Ba2V2Te2O11 (P21/m): calculated and measured properties

Volume: calculated: SCAN 16.17 Å³/atom; PBE+D3 16.28 Å³/atom; PBE0 16.56 Å³/atom; DFT (LDA) 15.16 Å³/atom; vdW-DF-cx 15.93 Å³/atom; rVV10 16.47 Å³/atom; DFT-r2SCAN 16.34 Å³/atom; vdW-DF2 17.54 Å³/atom; BLYP 17.99 Å³/atom; DFT-PBEsol 15.93 Å³/atom; r2SCANh 16.26 Å³/atom; r2SCAN+D4 16.09 Å³/atom; DFT-HSE06 16.6 Å³/atom; AM05 16.39 Å³/atom | experiment: 16.18 Å³/atom (293 K, diffraction)